| Crystal | Space group | System | Functional | Remark | Result | experiment |
|---|---|---|---|---|---|---|
| fcc La | #225 | - | LDA | - | density of states within about 0.2 eV of the Fermi level 1.721 states/eV per atom; mean Fermi velocity 4.878 10⁵ m/s; shear modulus (Hill average) 18.96 GPa; Young's modulus (Hill average) 46.75 GPa; elastic constant C11 46.44 GPa; elastic constant C12 20.50 GPa | C11 = 34.5 GPa (fcc, single crystal, 298 K, metastable fcc phase), C12 = 20.4 GPa (fcc, single crystal, 298 K, metastable fcc phase); La (P63/mmc): Young's modulus = 37.9 GPa; La (α, P63/mmc): shear modulus = 14.3 GPa (298 K) |
| Sr₂HfGeO₆ | #225 | - | LDA | doubtful | mean electron effective mass 0.36 electron masses | - |
| Sc₂V₂PtCu | #123 | at 12 GPa | PBEsol | - | lattice constant a 2.984 Å; lattice constant c 9.928 Å; density 8.459 g/cm³; mean distance to the nearest neighbour 2.646 Å; shortest distance from Cu to its first shell of neighbours 2.699 Å; longest distance from Cu to its first shell of neighbours 2.984 Å | - |
| ordered MoS₁.₅Se₀.₅ | #11 | - | r²SCAN+rVV10 | doubtful: it includes the strain energy of another functional's geometry | formation energy -1.0 eV per atom | - |
| NbMo₂ReS₈ | #187 | - | PBEsol | - | net magnetic moment 0.0 μB per atom | - |
| IrCoNi₂Si₈ | #99 | - | PET-OMat-S (machine-learned potential) | - | volume 14 Å³ per atom | - |
| TaMo₂ | #139 | on the lattice of WMo2 | r2SCAN | - | computed band gap 0.0 eV | - |
| S | #152 | - | vdW-DF-cx | - | volume 23 Å³ per atom | S (Fddd): volume = 25.76 Å³/atom (298 K, diffraction) |
| defect chalcopyrite CdIn₂Te₄ | - | - | r2SCAN | - | static dielectric constant 11 | - |
| MgHf₁₁Si₈ | #83 | - | PET-OMat-S (machine-learned potential) | - | volume 18 Å³ per atom | - |
| IrSn₂ | #225 | - | PBEsol | without LO-TO splitting | highest zone-center phonon frequency 152 cm⁻¹ | - |
| SC16 GaAs | Pa-3 | -1.5% biaxial strain in the (111) plane | LDA | - | volume 20 Å³ per atom | unstrained GaAs (F-43m): volume = 22.59 Å³/atom (diffraction) |
| W2Sn2SSe7 | Pm | - | LDA | - | computed band gap 0.0 eV | - |
| 4H-SiC | P63mc | at 15 GPa | HSE06 | - | computed smallest direct gap 4.467 eV | SiC (cubic, F-43m) at ambient pressure: smallest direct gap = 6.0 eV (300 K) |
| SiO₂ | #15 | - | LDA | - | volume 13 Å³ per atom | volume = 17.22 Å³/atom (diffraction) |
| Tl₅Te₃ | #140 | +1% biaxial strain in the (100) plane | PBEsol | - | volume 31 Å³ per atom | unstrained Tl5Te3 (I4/mcm): volume = 31.44 Å³/atom (diffraction) |
| Zn2PI | R3m | at 0.5 GPa | PBEsol | - | lowest optical phonon at the zone centre (negative if imaginary) 45.11 cm⁻¹ | - |
| bcc Fe | - | - | MEAM (force field) | - | longitudinal speed of sound in a polycrystal 6.051 km/s; transverse speed of sound in a polycrystal 3.315 km/s; elastic Debye temperature 484.2 K | longitudinal speed of sound = 5920 m/s, or 5.92 km/s (acoustic wave velocities), transverse speed of sound = 3240 m/s (298 K, Armco iron), Debye temperature = 467 K (α, bulk) |
| TiVSi₂ | #166 | - | r2SCAN | - | density 4.177 g/cm³; mean distance to the nearest neighbour 2.467 Å; lattice constant a 3.493 Å; lattice constant c 17.49 Å; mean distance from the Si site to its 6 nearest neighbours 2.489 Å | - |
| VWMoS₆ | - | sheet | vdW-DF-C09 | - | work function 5.8 eV | - |
| B2 CoAl | - | on the lattice of CoFe | PBEsol | - | elastic constant C12 150.1 GPa; elastic constant C44 165.3 GPa; largest spin moment on one atom 0.000 μB | - |
| CaMgF₄ | #65 | +3.6% uniaxial strain along [100], other dimensions held | PBE | - | lowest optical phonon at the zone centre (negative if imaginary) 77.91 cm⁻¹; mean electronic relative permittivity 2.032; long-wavelength refractive index (mean over directions) 1.426 | - |
| KMgCrF₆ | #74 | - | PBE+U | - | largest spin moment on one atom 2.910 μB | - |
| HfZrO4 | P-4m2 | -1% uniaxial strain along [001] | PBE | - | lattice constant a 3.612 Å; lattice constant c 5.194 Å; density 8.178 g/cm³; mean distance to the nearest neighbour 2.081 Å; shortest distance from Zr to its first shell of neighbours 2.081 Å; longest distance from Zr to its first shell of neighbours 2.081 Å | - |
| ordered HfS₀.₂₅Se₁.₇₅ | #156 | +1% biaxial strain in the (0001) plane | LDA | - | energy relative to the unstrained cell 1.728 meV/atom; mean in-plane stress, positive in tension 1.450 GPa | - |
| ordered Sn₀.₁Si₀.₄Ge₀.₅ | #119 | -2.4% biaxial strain in the (001) plane | PBEsol | doubtful: the gap is so narrow that the bands may be crossed or inverted | computed smallest direct gap 0.218 eV | - |
| Ru₃NiGeSi₃ | #6 | on the lattice of Pt3NiGeSi3 | LDA | - | density of states within about 0.2 eV of the Fermi level 0.774 states/eV per atom | - |
| BiGe₂InTe₅ | #156 | - | rev-vdW-DF2 | - | density 6.769 g/cm³; mean distance to the nearest neighbour 2.985 Å; lattice constant a 4.297 Å; lattice constant c 16.98 Å; mean distance from the Bi site to its 6 nearest neighbours 3.178 Å | - |
| GeSiN2O | P21 | -1.5% biaxial strain in the (100) plane | PBE | - | computed band gap 3.8 eV | - |
| Ta₂NbVO₁₀ | #6 | - | PBEsol | doubtful | mean electron effective mass 2.57 electron masses | - |
| Ca₂AuInO₄ | #123 | - | RPBE | - | volume 15 Å³ per atom | - |
| CdZnPbO₄ | #51 | - | PBEsol | doubtful: it includes the strain energy of another functional's geometry | formation energy -1.2 eV per atom | - |